DFT results

crystal & symmetry & case & functional & remark & result & measured \\
\hline
Ni$_{2}$FeMn(110) slab & No. 47 & 8.3 Å slab & DFT-PBE & - & WF 4.61 eV & - \\
t-hafnia & - & - & DFT-PBEsol & - & V/N 10.8 Å3/atom & HfO2 (P21/c): volume 11.53 Å³/atom (diffraction) \\
NiAs-type PtBi & P63/mmc & (11-20) surface, 8.7 Å film & DFT (LDA) & - & electronic density of states near the Fermi level (within about 0.2 eV) 0.542 states/eV per atom & - \\
zinc metaphosphate (ZnP$_{2}$O$_{6}$) & No. 15 & (001) surface plane, 7.1 Å slab & RPBE & - & conduction band minimum below the vacuum level 4.50 eV & - \\
Re2MoO9 & P-3m1 & - & optB88-vdW & - & formation energy per atom -2.00 eV per atom & - \\
ordered Ge$_{0.5}$Si$_{0.5}$O$_{2}$(010) slab & No. 65 & 6.1 Å slab & DFT (r2SCAN) & - & E$_{vac}$ − E$_{VBM}$ 8.33 eV & - \\
NiPd$_{2}$PtGe$_{4}$ & No. 6 & - & PET-OMat-S (machine-learned potential) & - & K$_{0}$ 125 GPa & - \\
rock-salt barium sulphide(110) slab & - & 15.7 Å slab & DFT-PBE & - & calculated direct band gap 1.894 eV & bulk BaS (NaCl type, Fm-3m): smallest direct gap 3.94 eV (single crystal, 2 K, direct gap at X point) \\
Al$_{2}$GaP$_{2}$N(100) slab & No. 44 & 3.6 Å slab & DFT (LDA) & doubtful: it includes the strain energy of another functional's geometry & surface energy 0.92 J/m^2 & - \\
ScCuO2 & C2/m & - & DFT-PBEsol & - & calculated energy band gap 2.21 eV & ScCuO2 (phase not stated): optical gap 3.3 eV \\
Ta3WMo2 & Amm2 & (010) surface, 8.0 Å film & DFT (r2SCAN) & - & surface energy 3.47 J/m^2 & - \\
GST124 (GeSb$_{2}$Te$_{4}$) & - & neutral Sb monovacancy (site 1 of 2) in a sheet, periodic cell with 28 atoms & WC & doubtful & WF 4.87 eV & - \\